HSE06 run on PbMo2O5(SeO3)2 (P-1) finished: formation energy = -1.39 eV per atom
HSE06 run on hexagonal Mg2Ti3O8 (P6_3mc) finished: computed band gap = 4.39 eV
r2SCAN+rVV10 run on monoclinic HfTeO5 (Cc) finished: volume = 11.7 Å³ per atom
r2SCAN+rVV10 run on (10-1)-oriented monoclinic Sb3Te2Se2 surface (C2/m) (remark: perhaps lowered by a distortion) finished: surface energy = 0.21 J/m²
r2SCAN run on (201)-oriented monoclinic InHf6N3 surface (P2_1/m) finished: surface energy = 1.65 J/m²
r2SCAN run on (11-26)-oriented rhombohedral YNi6Ge4 surface (R-3m) finished: work function = 4.07 eV
r2SCAN run on BiPuO4 (I41/amd) finished: net magnetic moment = 0.50 μB per atom
evGW0 run on Si2(CN2)N2 (Aea2) finished: computed band gap = 7.42 eV
the study of doping limits (r2SCAN, against HSE06's band edges) run on CaGeN2 (I-42d) finished: n-type doping limit below the conduction-band bottom = 1.42 eV
r2SCAN run on (110)-oriented orthorhombic In5As3S3 surface (Pmm2) finished: adsorption energy of whole CH4 in r2SCAN = -0.15 eV
r2SCAN run on monoclinic Sr7Cu16CrO24 (Cm) finished: net magnetic moment = 0.00 μB per atom
r2SCAN run on monoclinic V4As3 (C2/m) finished: density = 6.54 g/cm³, energy above competing phases = -4 meV/atom, cohesive energy = 4.53 eV/atom, states at Fermi level = 0.42 per eV per atom
r2SCAN+rVV10 run on (010)-oriented CsGaS2-mC16 surface finished: surface energy = 0.18 J/m²
HSE06+D3 run on rhombohedral MgIn2Se2S2 (R-3m) finished: volume = 24.5 Å³ per atom
r2SCANh run on cubic Ga16PN15 (Im-3m) finished: computed band gap with spin-orbit coupling = 0.70 eV, density = 7.23 g/cm³, energy above competing phases = 580 meV/atom
r2SCAN run on monoclinic HfTi2O6 (C2/m) finished: formation energy = -3.44 eV per atom
r2SCAN run on (110)-oriented monoclinic Ti9In3O2 surface (C2/m) finished: surface energy = 1.66 J/m²
r2SCAN run on orthorhombic Ti2GeSi3 (Pmmn), B_i finished: binding energy of one added B atom = -2.01 eV, volume that one added B atom takes up = 12.7 Å³, change of the cell's net moment with one B atom added = 0.00 μB
r2SCAN run on orthorhombic Ca2ScO3 (Immm), P_i finished: volume that one added P atom takes up = 45.2 Å³, change of the cell's net moment with one P atom added = 0.00 μB
r2SCAN+rVV10 run on tetragonal HgBeSe2 (P-4m2), neutral V_Hg finished: change of the net moment by a vacancy = 0.86 μB
PBEsol run on (112)-oriented tetragonal Ta3W2 surface (I4/mmm) finished: surface energy = 3.22 J/m²
r2SCAN run on monoclinic C4H4N8 (P2_1/c) finished: shear modulus = 7 GPa, Young's modulus = 17 GPa
r2SCAN run on Ti3Rh5 (Pbam), (031) surface finished: surface energy = 2.38 J/m²
HSE06 run on tetragonal CuAlCl4 (P-42c) finished: computed least direct gap = 4.63 eV [lab value: optical gap 4.3 eV (powder, diffuse reflectance edge)]